Calculated properties

| Formula | Symmetry | System | Functional | Result | lab value |
|---|---|---|---|---|---|
| Ce4Rh3 | I-43d | - | GGA-PBE | magnetic moment 0.30 μB/atom | - |
| TiGeSe | P4/nmm | compare: mixture | DFT-LDA | calculated band gap in LDA 0.00 eV | - |
| Sr2BN2Br | R-3m | - | r2SCAN meta-GGA | calculated least direct gap 3.31 eV | - |
| NpB2 | P6/mmm | - | GGA-PBE | volume 10.9 Å³/atom | volume 11.49 Å³/atom (diffraction) |
| BaNiSn2 | Cmcm | - | r2SCAN meta-GGA | volume 26.2 Å³/atom | - |
| (001) CsRh2Si2 surface | I4/mmm | - | GGA-PBE | surface energy 0.27 J/m2 | - |
| CdZnP2O7 | C2 | - | r2SCAN meta-GGA | hole self-trapping energy 0.64 eV; depth of the self-trapped hole's level 2.05 eV | - |
| Ge_(1−x)Si_x (x = 35%) co-doped with 10^20.12 cm⁻³ Ga and 10^20 cm⁻³ Sn and grown at 750 °C | - | - | r2SCAN | log10 of the holes per cm³ 20.12; supersaturation -0.140 eV | - |
| CuBe2AlTe4 | I-42m | - | HSE06+D3 | magnetic moment 0.00 μB/atom | - |
| (112) LaIrGa2Si surface | I4mm | - | RPBE | energy of CH4's fragments side by side in RPBE 0.20 eV | - |
| (110) Ca3Ir4Ge4 surface | I-43m | another cut | r2SCAN+rVV10 | work function 3.22 eV | - |
| Ba2InN | P21/m | - | r2SCAN+rVV10 | volume 28.9 Å³/atom | - |